First-principles data

We ran PET-OMAD-S (machine-learned potential) on rhombohedral WTa$_3$O$_6$ (#146) and found that its elastic stiffness coefficient c$_{44}$ is 172.1 GPa, its Voigt-Reuss-Hill Poisson ratio ν$_{VRH}$ is 0.322, its polycrystalline longitudinal sound velocity is 5.652 km/s, its S-wave velocity of the polycrystalline material is 2.899 km/s and its Debye temperature (elastic) is 433.1 K.

We ran hybrid DFT (HSE06) on Rb2VI5Br (I4mm) and found that its net magnetic moment μ is 0.11 μ_B/atom.

When monoclinic Pt$_2$ZrSe$_6$ (#12) (under biaxial strain of +1.2% in the (001) plane) is calculated with evGW0@PBEsol, the calculated bandgap energy is 1.08 eV.

When monoclinic C$_{20}$H$_{28}$Cl$_2$O$_4$ (#14) is calculated with r2SCAN+D3(BJ) (remark: without LO-TO splitting), the highest-frequency Γ mode without LO–TO splitting is 3214 1/cm.

When tetragonal AgBaPSe$_4$ (#82) is calculated with hybrid DFT (HSE06), the average volume per atom is 33.8 A^3/atom.

Experiment gives C6H3I2NO3 (P-1) a = 7.975, b = 8.095, c = 8.139 Å (single crystal, 120 K, single-crystal X-ray diffraction, on the paper's own axes). When C6H3I2NO3 (P-1) is calculated with r2SCAN+D3(BJ), the unit-cell edge length a is 7.935 Å, the lattice parameter b is 8.057 Å, the lattice parameter c is 8.100 Å, the volumetric mass density is 3.006 g/cm^3 and the mean nearest-neighbour distance is 1.308 Å.

We ran rev-vdW-DF2 on PtTiNb2S8 (P3m1) (at 3 GPa) and found that its calculated bandgap energy is 0.00 eV.

When GdInSe2 (R-3m) is calculated with MACE-MPA-0 (machine-learned potential), the average volume per atom is 29.8 A^3/atom.

When monoclinic Sc$_4$PbBaO$_8$ (#6) is calculated with DFT-LDA (remark: doubtful: it includes the strain energy of another functional's geometry), the formation energy is -3.30 eV/atom.

We ran rMS-RPBEl on trigonal GeSi$_3$C$_3$Sn (#156) (uniaxially strained by -3% along [0001]) (remark: doubtful) and found that its energy relative to the unstrained structure is 12.35 meV/atom.

When TiVGe (P-62m) is calculated with DFT (PBEsol), the formation energy is -0.53 eV/atom.

We ran DFT (PBEsol) on tetragonal Ru$_3$MoSi$_2$ (#123) and found that its elastic stiffness coefficient c$_{33}$ is 460.6 GPa, its elastic stiffness coefficient c$_{44}$ is 124.4 GPa, its Voigt-Reuss-Hill Poisson ratio ν$_{VRH}$ is 0.294, its polycrystalline longitudinal sound velocity is 7.001 km/s, its S-wave velocity of the polycrystalline material is 3.779 km/s and its Debye temperature (elastic) is 534.7 K.

We ran AM05 on zinc-blende HgSe (+1.2% [110]/[001] shear strain) and found that its energy relative to the unstrained structure is 0.262 meV/atom and its tangential stress is 0.236 GPa.

When orthorhombic HfAs$_2$ (#62) is calculated with OFR2, the average volume per atom is 18.4 A^3/atom.

In experiments on unstrained AgSbS2 (C2/c), the volume is 23.17 Å³/atom (diffraction). When α-AgSbS$_2$ (#15) (under biaxial strain of +1.2% in the (100) plane) is calculated with DFT (PBEsol), the average volume per atom is 22.4 A^3/atom.

When orthorhombic Cu$_2$Sr$_2$SiGe$_3$ (#38) is calculated with HISS, the calculated bandgap energy is 0.00 eV.